{"compound": "monoclinic CdMg3ZnTe5", "space_group": "#6", "method": "LDA", "remark": "doubtful: it includes the strain energy of another functional's geometry", "enthalpy of formation [eV per atom]": -0.63}
{"compound": "trigonal CdHgSTe", "space_group": "#156", "method": "LAK", "remark": "doubtful: it includes the strain energy of another functional's geometry", "enthalpy of formation [eV per atom]": -0.30}
{"compound": "lautite (CuAsS)", "space_group": "Pnma", "method": "PBEsol", "enthalpy of formation [eV per atom]": -0.19, "observed": "formation enthalpy = -64.3 kJ/mol (at 298 K, by electromotive force measurements)"}
{"compound": "B2 TaW", "method": "r2SCAN", "remark": "doubtful: it includes the strain energy of another functional's geometry", "enthalpy of formation [eV per atom]": -0.09}
{"compound": "chalcopyrite CuGaSe2", "space_group": "I-42d", "method": "PET-MAD-S 1.6+D3(BJ) (machine-learned potential)", "enthalpy of formation [eV per atom]": -0.56, "observed": "formation enthalpy = -316.6 kJ/mol"}
{"compound": "orthorhombic Si2CN4", "space_group": "#41", "method": "PBEsol", "remark": "doubtful", "enthalpy of formation [eV per atom]": -0.77}
{"compound": "tetragonal Ti2VN3", "space_group": "#139", "method": "r2SCAN+rVV10", "remark": "doubtful: it includes the strain energy of another functional's geometry", "enthalpy of formation [eV per atom]": -1.78}
{"compound": "CSi7", "space_group": "Cm", "method": "PBEsol", "enthalpy of formation [eV per atom]": 0.14}
{"compound": "monoclinic TiGe2O6", "space_group": "#5", "method": "PBE", "enthalpy of formation [eV per atom]": -2.09}
{"compound": "orthorhombic W2CrMoO12", "space_group": "#44", "method": "LAK", "remark": "doubtful: it includes the strain energy of another functional's geometry", "enthalpy of formation [eV per atom]": -2.04}
{"compound": "MgHgZnTe3", "space_group": "P3m1", "method": "PET-OMat-S (machine-learned potential)", "enthalpy of formation [eV per atom]": -0.48}
{"compound": "orthorhombic CsAsO2", "space_group": "#57", "method": "SCAN", "remark": "doubtful: it includes the strain energy of another functional's geometry", "enthalpy of formation [eV per atom]": -1.68}